YPd2B (P6222), (20-23) surface / r2SCAN / E_surf 1.82 J m⁻²
AlTiNbO6 (P42nm), (101) surface / r2SCAN / E_surf 1.25 J m⁻²
AgMgGaSe3 (Cc, #9) / r2SCAN / volumetric mass density 4.76 g/cc / E_hull (compound itself excluded from the hull) 19 meV atom⁻¹ / cohesive energy Ec 3.33 eV atom⁻¹
MnCo2Sn3 (Cmmm) / r2SCAN+DMFT at 600 K with a fixed double counting, paramagnetic / Eg (DMFT, paramagnetic) 0.0 eV / largest DMFT instantaneous on-site magnetic moment (z component) 3.21 μB / long-time local moment from DMFT 2.94 μB
double perovskite Sr2ZnMoO6 (I4/m, #87) / r2SCAN / theoretical energy band gap 2.53 eV; vs measured: band gap 2.7 eV (powder, diffuse reflectance)
CsCeMnO3 (Cmcm, #63) / r2SCAN+U / shear modulus G 16 GPa / Young's modulus (Y) 44 GPa
(SOF3)(AsF6) (Pnma) / r2SCAN+rVV10 / heat of formation -2.02 eV atom⁻¹
Pb3TiO5 (P2_1, #4) / r2SCAN+rVV10 / bulk elastic modulus 31 GPa
(100) RbH3P2O6 surface (P-1, #2) / r2SCAN+rVV10 / E_surf 0.37 J m⁻²
(110) Li2InAlS4 surface (I-4, #82) / r2SCAN / E_surf 0.63 J m⁻²
LiAl5S8 (F-43m, #216) / HSE06 / theoretical energy band gap 3.15 eV
Hg2Cd3SeS4 (Imm2, #44) / r2SCAN / volumetric mass density 5.97 g/cc / E_hull (compound itself excluded from the hull) 23 meV atom⁻¹ / cohesive energy Ec 2.41 eV atom⁻¹
Sb2C4O5F12 (C2/c), (13-2) surface / r2SCAN+D4 / E_surf 0.09 J m⁻²
As2TeS2 (C2/m, #12) / HSE06 / theoretical energy band gap 1.44 eV
Mg5Te4Se (I4/mmm, #139) / diffusion Monte Carlo on cohesion (with LDA's fixed nodes) / DMC atomization energy per atom 3.10 eV atom⁻¹
Mn5Si3-type Zr5Si3 / r2SCAN / first-step H2 uptake by mass 0.19 %